Computed values

HfTa2NbN4 (P3m1); PET-OMat-S (machine-learned potential); elastic stiffness c44 152.9 GPa; ν_VRH 0.285; vL (polycrystal) 6.432 km s⁻¹; S-wave velocity of the polycrystalline material 3.527 km s⁻¹; Debye temperature from elastic constants 526.6 K
LaPrSc2Pt4Ge4 (C2/m); MACE-MPA-0 (machine-learned potential); bulk modulus K 100 GPa
alpha-quartz GeO2; HSE06; atomic volume 14 Å^3/atom [experiment: volume = 13.53 Å³/atom (diffraction)]
Ba4Mg5La(110) (P4/mmm), 8.9 Å thick film; PBEsol; surface energy σ 0.5 J m-2
MoWB (P4/mbm); PBEsol; electronic density of states near the Fermi level (within about 0.4 eV) 0.584 states/eV per atom
YInSe3 (R3c); TASK; computed Eg 2.0 eV
KH4MnO2Cl3 (P-1); r²SCAN; unit cell dimension a 6.392 Å; b 6.898 Å; c 9.260 Å
wurtzite ZnSe, substitutional tin on the selenium site (Sn_Se), 1 out of 18; r²SCAN; computed widest gap in the density of states around EF 0.289 eV; computed energy gap between occupied and unoccupied states 0.277 eV [experiment: undoped ZnSe (wurtzite, P63mc): band gap = 2.8 eV]